Calculated properties

[WC] SrMnGe in P4/nmm, +1% uniaxial strain along [001]: magnetization M = 0.72 μ_B/atom
[PBEsol+SOC] In6NbSc4Ti in #139 (remark: doubtful): magnetization M = 0.00 μ_B/atom
[MS-B86bl] Fe2RhAu in C2/m: magnetization M = 1.77 μ_B/atom
[r2SCAN] LuNi in #221, cell parameters taken from ScNi: magnetization M = 0.00 μ_B/atom
[LDA] Ag3Ti2 in #12: magnetization M = 0.30 μ_B/atom
[vdW-DF-cx] Fe2CoNi in F222: magnetization M = 1.80 μ_B/atom
[HSE06] HgMnS2 in #26 (remark: not the ground state): magnetization M = 1.25 μ_B/atom
[r2SCAN] CrNi5 in Cmmm: magnetization M = 0.84 μ_B/atom
[PBEsol] Hf3V2In in Cmmm: magnetization M = 0.50 μ_B/atom
[LDA] AuCoSr4 in #123: magnetization M = 0.00 μ_B/atom
[LDA] MnNa2S4Sn in #82: magnetization M = 0.00 μ_B/atom
[r2SCAN] Co2InTi in #225 (remark: doubtful): magnetization M = 0.29 μ_B/atom
[BEEF-vdW] Co2Si in P-62m: magnetization M = 0.58 μ_B/atom
[r2SCAN] ThCr2Si2-type Co2LaP2, at 6 gigapascals: magnetization M = 0.26 μ_B/atom [experiment: Co2LaP2 (tetragonal, I4/mmm) at ambient pressure: saturation moment per atom = 0.156 μB (magnetic measurement)]
[HSE06] FeNi2Pt in #123: magnetization M = 1.41 μ_B/atom
[r2SCAN] cubic antiperovskite CFe3Zn: magnetization M = 1.40 μ_B/atom
[PBEsol] HfMn4Zr in #216: magnetization M = 0.45 μ_B/atom
[r2SCAN+SOC] Au2Ti in #139: magnetization M = 0.16 μ_B/atom
[v2-sregTM] Pd2V in #63: magnetization M = 0.23 μ_B/atom
[HSE06] Fe2HgMgN2Ni4 in #139: magnetization M = 0.42 μ_B/atom
[OFR2] MoS3TaTe in #156, (0001) biaxial strain, ε∥ = +2%, ε⊥ = 0: magnetization M = 0.12 μ_B/atom
[r2SCAN] V3GaO6 in R3, on the lattice of ScV3O6: magnetization M = 0.60 μ_B/atom
[HSE06] Cs2MoBr6 in Fm-3m: magnetization M = 0.22 μ_B/atom
[PBEsol+SOC] wolframite-type MoNiO4, under uniaxial strain of +2.4% in the [100] direction (remark: not the ground state): magnetization M = 0.33 μ_B/atom
[r2SCAN+rVV10] CaFeO2 in #12: magnetization M = 0.89 μ_B/atom
[r2SCAN] AlNiF6 in R-3 (remark: doubtful: two programs disagree under PBEsol): magnetization M = 0.38 μ_B/atom
[LDA+SOC] L10 CoPt in P4/mmm, +2% uniaxial strain along [001], other dimensions held: magnetization M = 1.05 μ_B/atom [experiment: unstrained CoPt (P4/mmm): net moment = 1.2 μB/atom]
[LDA] CoKO2 in #129 (remark: not the ground state): magnetization M = 1.00 μ_B/atom
[TPSS] BNaO4V in #82: magnetization M = 0.14 μ_B/atom
[r2SCAN] Co2LaSb2 in #69: magnetization M = 0.39 μ_B/atom
[r2SCAN] Zr2VFe3 in R-3m (remark: doubtful): magnetization M = 0.65 μ_B/atom
[optB88-vdW] Ir2NiPt2 in R-3m: magnetization M = 0.09 μ_B/atom